DFT results

* LuO3Y in P3m1, No. 156, (11-20) facet, 3.6 Å thick film: MACE-MPA-0 (machine-learned potential) surface energy 1.26 J/m2
* CdZn3Se4 in P-43m: DFT-PBE lattice constant a 5.853 Å, density 5.171 g/cm³, mean distance to the nearest neighbour 2.518 Å, mean distance from Zn to its 4 nearest neighbours 2.499 Å
* Fe2MnNi5 in Cmmm, No. 65: DFT-PBEsol lattice constant a 4.963 Å, lattice constant b 6.984 Å, lattice constant c 4.985 Å
* CdMgSSe in P3m1, In substituting for Cd, 1 in 9: DFT-PBE lattice constant a 4.247 Å, lattice constant c 6.841 Å, mean distance from the doped site to its 4 nearest neighbours 2.678 Å, change in volume per atom 1.068 %
* wurtzite cuprous chloride in P6_3mc, No. 186: PET-OMAD-S (machine-learned potential) volume 18.5 Å³/atom; vs expt.: volume 21.25 Å³/atom (diffraction)
* AlCo in P-6m2, No. 187, substitutional Fe impurity at the Co site (Fe_Co), 1-in-18 replacement: DFT-PBEsol (remark: doubtful) net spin moment of the cell 9.789 μB
* S4TaW in P-6m2, No. 187, substitutional Nb impurity at the Ta site (Nb_Ta), +1% biaxial strain in the (0001) plane, 1/4 doping: DFT-PBE density of states within about 0.4 eV of the Fermi level 0.332 states/eV per atom
* NbWS3Se in P3m1, neutral S vacancy (site 3 of 3), under +2% of biaxial strain in the (0001) plane, 24-atom cell: GFN1-xTB (tight binding) density of states within about 0.4 eV of the Fermi level 0.566 states/eV per atom
* WMoS2Te2 in Cm, sheet, 1 layer: DFT-HSE06 calculated smallest direct gap 2.040 eV
* CdPbTe2 in R-3m, No. 166: DFT-PBE formation energy -0.34 eV/atom
* L12 MnPt3, (111) facet, 8.9 Å thick film: PET-OMat-S (machine-learned potential) surface energy 1.57 J/m2
* Ag2Li3 in P4/mmm, No. 123, (110) facet, 8.9 Å thick film: DFT-r2SCAN calculated band gap 0.00 eV
* aluminum nitride in F-43m, No. 216, (110) facet, 9.3 Å thick film: DFT-PBE electron affinity 3.07 eV; vs expt.: AlN (P63mc): electron affinity 1.9 eV
* europium(II) oxide, (110) thin film, ~9 Å thick, outermost Eu replaced by Ce: DFT-r2SCAN density of states within about 0.2 eV of the Fermi level 0.744 states/eV per atom, spin polarisation near the Fermi level 75.56 %, largest spin moment on one atom 6.668 μB
* AuAg3 in P63/mmc, (0001) surface, 7.0 Å film: RPBE work function 4.53 eV
* O6RuSr2Zr in I4/m, No. 87: WC density of states within about 0.4 eV of the Fermi level 0.296 states/eV per atom, spin polarisation near the Fermi level -69.79 %, largest spin moment on one atom 1.369 μB
* ordered In0.2Ga0.6Al0.2P0.4As0.6 in Cm, No. 8: r2SCAN+D3(BJ) (remark: doubtful: it includes the strain energy of another functional's geometry) energy of mixing from In4AlP2As3 and Ga4AlP2As3 in the Cm structure 6.468 meV/atom
* Pt2GeSi in P21/m: PET-OMAD-S (machine-learned potential) volume 15.5 Å³/atom
* wurtzite ZnO in P63mc: SevenNet-l3i5 (machine-learned potential) formation energy -1.44 eV/atom; vs expt.: formation enthalpy -350 kJ/mol (wurtzite, 300 K)
* carbon in R-3, No. 148: DFT-r2SCAN calculated band gap 3.69 eV; vs expt.: C (diamond, Fd-3m): band gap 5.45 eV (undoped)
* AlGa5N6 in P31m, No. 157: mBJ calculated widest gap near the Fermi level 3.246 eV, calculated gap between filled and empty levels 3.246 eV
* GeLaPt2Si, (010) thin film, ~11 Å slab cut parallel to the {100} planes of the tetragonal parent structure: DFT-PBEsol lattice constant a 4.323 Å, lattice constant b 9.872 Å, mean distance to the nearest neighbour 2.572 Å, height between the outermost atoms 9.209 Å
* 2H-tantalum(IV) sulfide, 2D slab, 2 ML: vdW-DF-cx cleavage energy 0.47 J/m2
* matlockite-type SrFBr in P4/nmm, (100) surface, 4.2 Å film: DFT-PBEsol electron affinity 2.25 eV
* CsRbFCl in P4mm, (110) surface, 12.6 Å film: DFT-r2SCAN (remark: doubtful: it includes the strain energy of another functional's geometry) surface energy 0.10 J/m2
* Al2Mg3O6 in R3m, No. 160, substitutional Ga impurity at the Mg site (Ga_Mg) (site 2 of 3), 1-in-12 replacement: DFT-PBEsol lattice constant a 3.158 Å, lattice constant c 40.50 Å, mean distance from the doped site to its 4 nearest neighbours 1.908 Å, change in volume per atom 0.880 %
* HgY in Pm-3m, No. 221, neutral native Hg interstitial (Hg_i), in the yttrium-rich limit, using a cell of 32 atoms: DFT-r2SCAN formation energy 3.77 eV
* InSn in P4/mmm, (110) surface, 7.0 Å film: DFT-PBEsol calculated band gap 0.00 eV; vs expt.: bulk InSn (phase not stated): band gap 0 eV (a metal, no gap)
* Al8Te4SeS3, sheet: HSE06@PBE (remark: doubtful) electron affinity 3.52 eV
* cubic lithium sulphide, neutral H interstitial (H_i), 48-atom simulation cell: DFT-PBEsol (remark: doubtful: differences from other cells or methods may come from unequal k-meshes, smearings or other settings) largest spin moment on one atom 0.179 μB
* PdPt5Si3 in C2, No. 5, substitutional Ni impurity at the Pd site (Ni_Pd), 1-in-4 replacement: DFT-r2SCAN (remark: doubtful: it includes the strain energy of another functional's geometry) substitution energy 0.41 eV
* CdGeTe4Tl2 in I-42m, No. 121: DFT-PBEsol lattice constant a 8.324 Å, lattice constant c 6.993 Å; vs expt.: a = 8.383 Å